Calculated properties

We ran PET-MAD-S 1.6 (machine-learned potential) on VPd$_2$ in Immm and found that its formation energy is -0.27 eV per atom. When BaAu$_2$AlGa in Pmm2 (superlattice with 1/1 periodicity) is calculated with HSE06, the calculated band gap is 0.00 eV. When FeCoNi3 in R3m is calculated with PBEsol, the volume is 10.5 Å³ per atom. We ran HSE06 on Cd2Mg4S2Te3Se in Cm and found that its calculated band gap is 1.90 eV. We ran HSE06 on HfNbSi in Ima2 and found that its calculated band gap is 0.00 eV. When AlInGa2As4 in Pc (2 + 2 superlattice) is calculated with HSE06, the volume is 24.2 Å³ per atom. We ran PET-MAD-S 1.6 (machine-learned potential) on Ti$_2$Cu$_3$Ag$_3$ in P2$_1$/m (superlattice with 2/2 periodicity) and found that its formation energy is 0.05 eV per atom. When Y$_4$Ru$_2$Zn$_2$BC in P4/mmm (superlattice with 1/1 periodicity) is calculated with r2SCAN, the density is 6.044 g/cm³, the mean distance to the nearest neighbour is 2.402 Å, the lattice constant a is 7.087 Å, the lattice constant c is 3.891 Å, the mean distance from C to its 2 nearest neighbours is 1.945 Å and the mean distance from B to its 2 nearest neighbours is 1.945 Å. When CoNiAlSi2 in P2/m (1 + 1 superlattice) is calculated with HSEsol, the density of states within about 0.4 eV of the Fermi level is 0.176 states/eV per atom. When CaCu2Sn2 in C2/m is calculated with PET-MAD-S 1.6 (machine-learned potential), the formation energy is -0.34 eV per atom. We ran PBEsol on SrGeN in P4/nmm and found that its formation energy is -0.66 eV per atom. We ran PBEsol on W$_4$Ni in I4/m and found that its lattice constant a is 6.802 Å, its lattice constant c is 3.207 Å, its density is 17.77 g/cm³, its mean distance to the nearest neighbour is 2.658 Å and its mean distance from Ni to its 8 nearest neighbours is 2.672 Å. We ran WC on SrY$_2$Se$_2$S$_2$ in P2/m (superlattice with 1/1 periodicity) (remark: doubtful) and found that its mean electron effective mass is 0.41 electron masses. When AuCu$_2$ in Cmcm is calculated with PBEsol, the density of states within about 0.4 eV of the Fermi level is 0.289 states/eV per atom. When BaSrAu$_2$As$_2$ in P$\bar{3}$m1 (superlattice with 1/1 periodicity) is calculated with HSE06, the calculated band gap is 0.00 eV. When TiNbIr$_2$SiGe in P3m1 (superlattice with 1/1 periodicity) is calculated with r2SCAN+SOC (remark: doubtful: the cells may differ in a second way, such as a distortion that only some of them made, so their differences needn't come from the stated change), the formation energy is -0.76 eV per atom. We ran r2SCAN on Sr$_2$Ca$_2$NiCo$_3$ in Pm (superlattice with 2/2 periodicity) and found that its density of states within about 0.4 eV of the Fermi level is 0.661 states/eV per atom, its spin polarisation near the Fermi level is -41.72 % and its largest spin moment on one atom is 1.617 μB. We ran PBEsol on Fe$_4$Ni$_2$AlGa in P$\bar{4}$m2 (superlattice with 2/2 periodicity) and found that its net magnetic moment is 1.17 μB per atom. When RuB in P-6m2 is calculated with r2SCAN, the formation energy is -0.36 eV per atom. When MgAgHf$_2$Zr$_2$Pd$_2$ in P4mm (superlattice with 2/2 periodicity) is calculated with PBEsol, the volume is 18.9 Å³ per atom. We ran PBEsol on CaLaCu$_2$Ge$_4$ in Amm2 and found that its density of states within about 0.4 eV of the Fermi level is 0.330 states/eV per atom. Measurements on TiAu (Pm-3m) find a volume of 17.23 Å³/atom (diffraction). We ran MACE-MPA-0 (machine-learned potential) on B11 TiAu in P4/nmm and found that its volume is 16.8 Å³ per atom. We ran LDA on Cd2ZnHgS4 in Pc (2 + 2 superlattice) and found that its mean electron effective mass is 0.09 electron masses. Measurements on CeO2 (Fm-3m) find a bulk modulus of 230 GPa (cerianite, powder, isothermal, K' assumed 4, diamond anvil cell XRD). When ceria (CeO$_2$) is calculated with r2SCAN, the bulk modulus is 192 GPa. When Al$_2$SbAs in P$\bar{3}$m1 (superlattice with 2/2 periodicity) is calculated with r2SCAN, the bulk modulus is 77 GPa. We ran r2SCAN on CsRbZn$_2$SbP in P$\bar{3}$m1 (superlattice with 2/2 periodicity) and found that its density is 4.424 g/cm³, its mean distance to the nearest neighbour is 2.932 Å, its lattice constant a is 4.356 Å, its lattice constant c is 22.93 Å, its mean distance from P to its 3 nearest neighbours is 2.515 Å and its mean distance from Sb to its 3 nearest neighbours is 2.515 Å. We ran LDA on CrFeCoRu in I-4m2 (1 + 1 superlattice) and found that its net magnetic moment is 0.08 μB per atom. When Nb6TlIn in Pm-3 (1 + 1 superlattice) is calculated with SevenNet-0 (machine-learned potential), the volume is 19.1 Å³ per atom. When BaSrAu$_2$P$_2$ in I$\bar{4}$m2 (superlattice with 1/1 periodicity) is calculated with HSE06, the calculated band gap is 0.00 eV. When MnCdSe$_2$ in P$\bar{6}$m2 (superlattice with 2/2 periodicity) is calculated with PBEsol (remark: not the ground state), the volume is 20.7 Å³ per atom. When Pt$_2$In$_3$Ga in Pn$\bar{3}$m is calculated with r2SCAN (remark: doubtful), the density of states within about 0.4 eV of the Fermi level is 0.332 states/eV per atom. When Hf$_2$Zr$_2$MnFe$_3$ in P4mm (superlattice with 2/2 periodicity) is calculated with BEEF-vdW, the net magnetic moment is 0.00 μB per atom.